With an optimally tuned hybrid (PBE-based), we obtain for alpha-Al2O3 (R-3c) a calculated Eg^dir − Eg (optimally tuned hybrid) of 0.00 eV, a tuned fraction of short-range exact exchange of 35.6 % and a spread Ω of the Wannier function used in the optimal tuning of 0.83 Å².
Calculations on lanthanum palladium germanide (LaPd4Ge12) (#204) with a learned potential, quasi-harmonic to first order, on a structure that the potential relaxed and DFT didn't yield a thermal expansion coefficient along the c axis at room temperature from a machine-learned potential of 9.3 ppm/°C.
With HSE06, we obtain for MnPS3 (C2/m) a calculated electronic band gap of 2.94 eV. In experiments on MnPS3 (C2/m), the band gap is 2.94 eV (layered MPS3 structure, 5 K, optical).
With r2SCAN, we obtain for SrAlSi (P-6m2) a volumetric mass density of 3.17 g/cc, an energy above the convex hull of competing phases of -36 meV/atom, an E_coh per atom of 3.82 eV atom⁻¹ and a DOS at EF of 0.39 per eV per atom.
Calculations on NH4GeF3 (R3m) with r2SCAN yield a magnetic moment per atom of 0.00 Bohr magnetons per atom.
Calculations on O3-NaRhO2 (R-3m) with r²SCAN+rVV10 yield a volumetric mass density of 6.18 g/cc, an energy above the convex hull of competing phases of -83 meV/atom and an E_coh per atom of 4.55 eV atom⁻¹.
With r2SCAN, we obtain for thorium iridium silicide (ThIr2Si2) (#129) a shear modulus μ of 92 GPa and an elastic modulus of 240 GPa.
With r²SCAN+rVV10, we obtain for Bi1 S1 Sb1 Se2 (#156) a calculated electronic band gap of 0.82 eV.